First-principles data

r²SCAN run on CaPt3Si2 (space group C2/m) finished: formation energy = -0.95 eV/atom
HSE06 run on CuFSeSr (space group #129) (remark: or more) finished: hole mass in HSE06, in the heaviest direction = 50 mₑ
r2SCAN+rVV10 run on stannite-type AZTS(001) surface (remark: may be polar) finished: surface energy = 1.29 J/m2
r2SCAN+rVV10 run on o-silicon diphosphide (space group #55) finished: formation energy = -0.15 eV/atom
HSE06 run on X2-scandium monosilicate finished: volume = 11.8 Å³/atom
r2SCAN+rVV10 run on K2Se4Si (space group #12) finished: formation energy = -0.97 eV/atom
r²SCAN run on Ge2IrLa2 (space group #12) finished: shear modulus = 42 GPa, Young's modulus = 106 GPa
r²SCAN run on Tm2S3 (dithulium trisulfide) (space group #11) finished: electronic permittivity by r2SCAN = 6.35
r²SCAN run on ordered In0.5Ga0.5Te0.5Se0.5 (space group #187) finished: formation energy = -0.56 eV/atom
r²SCAN run on ordered TlSe0.5S0.5(001) surface (space group #69) (remark: may be polar) finished: surface energy = 0.48 J/m2
r²SCAN run on InTe2 (space group P-3m1) finished: bulk modulus = 47 GPa
r2SCAN+U run on Fe13O15 (space group P-1) finished: formation energy = -1.50 eV/atom
r²SCAN run on Tb5CoBi2 (space group Pnma) finished: bulk modulus = 58 GPa
HSE06 run on O6SiSn2 (space group #15) finished: calculated band gap = 3.89 eV
r2SCAN+rVV10 run on Ca3(PO4)2 (tricalcium orthophosphate) (space group #166) finished: volume = 11.2 Å³/atom [experiment: volume = 11.42 Å³/atom (diffraction)]
r²SCAN run on B2MgNi3 (space group #181) finished: volume = 9.8 Å³/atom